DFT results

Compound; Space group; Case; Theory; Remark; Highest zone-center phonon [cm-1]; measured
zinc hafnium oxide ZnHfO3; R3c; -; SevenNet-0 (machine-learned potential); without LO-TO splitting; 729; -
intermetallic CoNi2Zn; P4/mmm; -; PBEsol; without LO-TO splitting; 280; -
gadolinium cobalt aluminum silicide Gd2CoAl4Si2; I4/mmm; -; PET-OMat-S (machine-learned potential); without LO-TO splitting; 383; -
C5H9NO3S; P1; under 3 GPa pressure; HSE06+D3(BJ); without LO-TO splitting; 3506; C5H9NO3S (P1) at ambient pressure: highest zone-centre phonon 3390 cm⁻¹ (FTIR)
Hg1 Pb1 Se1 Te1; R3m; -; PET-OMat-S (machine-learned potential); without LO-TO splitting; 132; -
Ni2CuIn5; Imm2; -; PBEsol; without LO-TO splitting; 239; -
magnesium cobalt silicide Mg2Co2Si; P4/mbm; -; PBEsol; without LO-TO splitting; 428; -
potassium tin phosphide KSnP; P63mc; -; LDA; without LO-TO splitting; 320; -
F4 O2 Os1; P61; -; rVV10; without LO-TO splitting; 959; -
intermetallic Ni4Ru5Cu; P4/mmm; -; MACE-MPA-0 (machine-learned potential); without LO-TO splitting; 220; -
yttrium scandium indium nitride YSc2InN4; P2/m; -; PBEsol; without LO-TO splitting; 610; -
aluminum gallium nitride AlGaN2; P3m1; -; PBEsol; without LO-TO splitting; 700; -